Simulation summary

GGA-PBEsol gives SrNbO3 (space group Pm-3m, cubic) (under 20 GPa) (remark: without LO-TO splitting) a highest optical phonon frequency at Γ of 758 1/cm.

PET-OMat-S (machine-learned potential) predicts that Sr2ZrPbO6 (space group P4/mmm) (remark: without LO-TO splitting) has a highest optical phonon frequency at Γ of 742 1/cm.

In the lab, ZrSiO4 (zircon, tetragonal, I41/amd) shows a highest zone-centre phonon of 1008 cm⁻¹ (Raman spectroscopy). MACE-MPA-0+D3(BJ) (machine-learned potential) predicts that ZrSiO4 (space group I-4m2) (remark: without LO-TO splitting) has a highest optical phonon frequency at Γ of 771 1/cm.

PET-OMat-S (machine-learned potential) predicts that NiCu2Sn (space group P-6m2) (remark: without LO-TO splitting) has a highest optical phonon frequency at Γ of 282 1/cm.

PBE+D3(BJ) predicts that 1T-titanium diselenide (remark: without LO-TO splitting) has a highest optical phonon frequency at Γ of 313 1/cm.

MACE-MPA-0 (machine-learned potential) predicts that ordered Si0.5Sn0.5 (space group C2/c, monoclinic) ((001) biaxial strain, ε∥ = +1%, ε⊥ = 0) (remark: without LO-TO splitting) has a highest optical phonon frequency at Γ of 368 1/cm.

MACE-MPA-0 (machine-learned potential) gives TiVO4 (space group I-4m2, tetragonal) (remark: without LO-TO splitting) a highest optical phonon frequency at Γ of 463 1/cm.

PET-MAD-S 1.6 (machine-learned potential) predicts that Na6SbBi (space group P-6m2, hexagonal) (remark: without LO-TO splitting) has a highest optical phonon frequency at Γ of 199 1/cm.

SevenNet-0 (machine-learned potential) predicts that Ba2SrTi3O9 (space group P4mm, tetragonal) (remark: without LO-TO splitting) has a highest optical phonon frequency at Γ of 810 1/cm.

EAM (force field) predicts that ZrTi (space group Pm-3m) (remark: without LO-TO splitting) has a highest optical phonon frequency at Γ of 228 1/cm.

r²SCAN gives ordered Ga0.5Al0.5Bi (space group P-4m2, tetragonal) (+2% uniaxial deformation along [001]) (remark: without LO-TO splitting) a highest optical phonon frequency at Γ of 291 1/cm.

PET-OMAD-S (machine-learned potential) predicts that hcp cadmium metal (space group P6_3/mmc, hexagonal) (-1.5% equibiaxial strain in (0001)) (remark: without LO-TO splitting) has a highest optical phonon frequency at Γ of 102 1/cm.

PET-OMat-S (machine-learned potential) gives a 2D sheet of tantalum diselenide (TaSe2) (+1% in-plane biaxial strain) (remark: without LO-TO splitting) a highest optical phonon frequency at Γ of 243 1/cm.

GGA-PBE gives HfPdSi (space group Pnma) (at 10 GPa) (remark: without LO-TO splitting) a highest optical phonon frequency at Γ of 381 1/cm.

PBE+D3(BJ) predicts that ordered InTe0.25Se0.25S0.5 (space group P3m1, trigonal) (remark: without LO-TO splitting) has a highest optical phonon frequency at Γ of 259 1/cm.

GGA-PBEsol predicts that KLaTi2O6 (space group Amm2, orthorhombic) (remark: without LO-TO splitting) has a highest optical phonon frequency at Γ of 737 1/cm.

GGA-PBEsol predicts that GaAl2N3 (space group P3m1, trigonal) (+3% [11-20]/[1-100] shear strain) (remark: without LO-TO splitting) has a highest optical phonon frequency at Γ of 773 1/cm.

PET-OMat-S (machine-learned potential) predicts that RuPdSi2 (space group Pmn21) (remark: without LO-TO splitting) has a highest optical phonon frequency at Γ of 421 1/cm.

GGA-PBEsol predicts that RbBiTe2 (space group P63/mmc) (remark: without LO-TO splitting) has a highest optical phonon frequency at Γ of 137 1/cm.

SevenNet-0 (machine-learned potential) gives Ag2PtGa (space group F-43m, cubic) (remark: without LO-TO splitting) a highest optical phonon frequency at Γ of 147 1/cm.

GGA-PBEsol gives YScInN3 (space group P3m1, trigonal) (-1.6% equibiaxial strain in (10-10)) (remark: without LO-TO splitting) a highest optical phonon frequency at Γ of 602 1/cm.

GGA-PBE gives Ga2AlN3 (space group P3m1, trigonal) (remark: without LO-TO splitting) a highest optical phonon frequency at Γ of 728 1/cm.

Experiment gives unstrained Sb (A7 (Sb-I), R-3m) a highest zone-centre phonon of 149.8 cm⁻¹ (300 K, Raman spectroscopy). PET-OMAD-S (machine-learned potential) predicts that rhombohedral Sb (space group R-3m) (-2% uniaxial strain along [11-20]) (remark: without LO-TO splitting) has a highest optical phonon frequency at Γ of 137 1/cm.

GGA-PBEsol predicts that NbCo2Ru (space group P4/mmm) (remark: without LO-TO splitting) has a highest optical phonon frequency at Γ of 241 1/cm.